Formula & Space group & Case & experiment & Method & Remark & Result \\
\hline
Sr2ScNbO6 & P21/c & (010) surface, 8.5 Å film & - & r²SCAN+rVV10 & - & IP 6.10 eV \\
Ga2Al3BAs6 & Cm & - & - & PBEsol & - & mean atomic volume 21.3 A^3/atom \\
HfZrSn2O8 & Pm & neutral O vacancy (next to 2 Sn and 1 Zr), 24-atom cell, from the pure elements & - & r²SCAN & - & formation enthalpy 4.18 eV \\
tetragonal SrMg$_{2}$InSn & I4mm, tetragonal & - & - & r²SCAN & - & a 4.705 Å; c 12.63 Å; ρ$_{calc}$ 4.394 g cm⁻³; average nearest-neighbor distance 3.024 Å; shortest interatomic distance 2.839 Å \\
triclinic Tl$_{2}$TaNbO$_{2}$Br$_{8}$ & P1, triclinic & - & - & r²SCAN+rVV10 & doubtful & average electron effective mass 0.99 m_e \\
(100)-oriented tetragonal Sr$_{2}$CuGaO$_{3}$S surface & P4/nmm, tetragonal & 9.6 Å slab & bulk Sr2CuGaO3S (P4/nmm): band gap = 2.43 eV (powder, diffuse reflectance) & HSE06 & - & theoretical minimum direct energy gap 1.121 eV \\
Bi8S9O3 & P1 & - & - & r²SCAN & - & average electron effective mass 0.50 m_e \\
(101)-oriented tetragonal NbCo$_{3}$Al$_{2}$ surface & P4/mmm, tetragonal & 10.6 Å slab & - & HSE06 & - & work function Φ 3.91 eV \\
hexagonal SrNb$_{6}$Sn$_{6}$ & P6/mmm, hexagonal & neutral Sn vacancy (V$_\text{Sn}$) (site 3 of 3), 26-atom supercell & - & PBEsol & - & density of states within about 0.4 eV of the Fermi energy 0.556 states/eV per atom \\
monoclinic Hf$_{2}$Zr$_{4}$TiN$_{7}$ & Cm, monoclinic & neutral N vacancy (V$_\text{N}$) (site 6 of 7), 42-atom supercell & - & PBEsol & - & density of states within about 0.4 eV of the Fermi energy 0.345 states/eV per atom \\
(100)-oriented tetragonal Ba$_{2}$ScO$_{4}$ surface & I4/mmm, tetragonal & 6.2 Å slab & - & r²SCAN & - & average nearest-neighbor distance 2.248 Å; slab thickness between the outermost nuclei 4.322 Å; shortest interatomic distance 2.015 Å \\
NbW3CN3 & P-6m2 & Mo substituting for W, 1 in 9 & - & r²SCAN & - & density of states within about 0.4 eV of the Fermi energy 0.340 states/eV per atom \\
(11$\bar{2}$0)-oriented trigonal Ir$_{2}$Rh$_{7}$ surface & P$\bar{3}$1m, trigonal & 7.0 Å slab & - & r²SCAN & - & surface energy 2.66 J/m^2 \\
Tm2Si2O7 & C2/m & - & - & HSE06 & not the ground state & maximum atom-resolved spin moment 1.974 μB \\
rhombohedral Ir$_{4}$Sb$_{4}$SeS$_{3}$ & R3, rhombohedral & - & - & PET-OMAD-S (machine-learned potential) & - & isotropic shear modulus μ (Hill approximation) 85.91 GPa; Hill-averaged Young's modulus 215.0 GPa; max. Γ phonon freq. (computed cell) 348.1 1/cm; ΔE$_{mix}$ vs. P213 IrSbSe and P213 IrSbS 7.907 meV/atom; polycrystalline Poisson's ratio ν (Hill average) 0.252; polycrystalline longitudinal elastic wave velocity v$_{l}$ 4.932 km s⁻¹ \\
tetragonal ordered Fe$_{2}$Ga$_{0.5}$Al$_{2.5}$ & P4/mmm, tetragonal & - & - & SevenNet-0 (machine-learned potential) & doubtful: it relaxed to a cell whose proportions differ from the given one's by over 8% & minimum optical phonon frequency ω$_{min}$ at the Γ point (imaginary modes negative) 32.87 1/cm \\
cubic Ca$_{3}$Ir$_{4}$Sn$_{4}$ & I$\bar{4}$3m, cubic & - & - & SevenNet-l3i5 (machine-learned potential) & - & ΔH$_{f}$ -0.50 eV per atom \\
trigonal Ti$_{2}$As & P31m, trigonal & - & - & r²SCAN+D3(BJ)+SOC & - & density of states within about 0.4 eV of the Fermi energy 0.939 states/eV per atom \\
monoclinic Zr$_{2}$TiSn$_{2}$Se$_{10}$ & C2/m, monoclinic & neutral Se vacancy (V$_\text{Se}$) (next to 2 Ti and 1 Zr), 30-atom supercell & - & HSE06+D3(BJ) & - & theoretical max. energy gap near E$_{F}$ 1.014 eV; theoretical highest occupied to lowest unoccupied eigenvalue gap 0.104 eV \\
triclinic In$_{6}$Ga$_{2}$PNAs$_{6}$ & P1, triclinic & - & - & PET-MAD-S 1.6 (machine-learned potential) & - & B$_{0}$ 64 GPa \\
(110)-oriented tetragonal Au$_{3}$Cu$_{2}$Ge surface & P4/mmm, tetragonal & 6.6 Å slab & - & PBEsol & - & density of states within about 0.2 eV of the Fermi energy 0.438 states/eV per atom \\
TaCr2 & Fd-3m & Ag substituting for Ta, 1 in 8 & - & r²SCAN & - & a 6.881 Å; average nearest-neighbor distance at the 16-coordinate dopant site 2.873 Å; change in average atomic volume -0.530 % \\
monoclinic Pb$_{4}$Sn$_{3}$Se$_{2}$Te$_{5}$ & Cm, monoclinic & Na replacing Pb (Na$_\text{Pb}$) (site 4 of 4), 1 out of 12 & - & r²SCAN & - & a 7.737 Å; length of lattice vector b 4.481 Å; c 25.93 Å; average nearest-neighbor distance at the 6-coordinate dopant site 3.233 Å; change in average atomic volume -0.737 % \\
ReOCl4 & I4 & N substituting for O, 1 in 5 & - & TASK & - & total magnetic moment per cell 4 μB; maximum atom-resolved spin moment 0.876 μB \\
orthorhombic K$_{2}$TeI$_{2}$Br$_{2}$ & Fmmm, orthorhombic & - & - & DD-r²SCANH & - & theoretical band-gap energy 3.15 eV \\
(010)-oriented monoclinic Sr$_{2}$UCu$_{2}$S$_{5}$ surface & C2/m, monoclinic & 5.9 Å slab & - & PBEsol & - & average nearest-neighbor distance 2.415 Å; slab thickness between the outermost nuclei 4.376 Å; shortest interatomic distance 2.143 Å \\
trigonal ordered In$_{0.25}$Ga$_{0.75}$Sb & P3m1, trigonal & Cd replacing In (Cd$_\text{In}$), 1 out of 4 & - & LAK & - & theoretical highest occupied to lowest unoccupied eigenvalue gap 0.000 eV \\
V3Cu & Cmmm & (010) surface, 9.7 Å film & - & r²SCAN+D3(BJ) & - & work function Φ 4.51 eV \\
BaCuBSe3 & C2/m & (100) surface, 10.3 Å film & - & PBEsol & doubtful: the cells may differ in a second way, such as a distortion that only some of them made, so their differences needn't come from the stated change & theoretical minimum direct energy gap 0.839 eV \\
(100)-oriented tetragonal RbCuF$_{3}$ surface & I4/mcm, tetragonal & 8.8 Å slab & - & PBEsol & - & work function Φ 6.06 eV \\
(110)-oriented tetragonal MgRuGa surface & I4mm, tetragonal & 11.2 Å slab & - & HSEsol+SOC & doubtful: it includes the strain energy of another functional's geometry & surface energy 1.78 J/m^2 \\
rhombohedral Ag$_{2}$CrBr$_{6}$ & R$\bar{3}$, rhombohedral & nanosheet, thickness of 2 layers & - & HSEsol & doubtful: the run may have ended in a false, metastable or unconverged electronic or spin state & net spin moment 0.22 μB/atom \\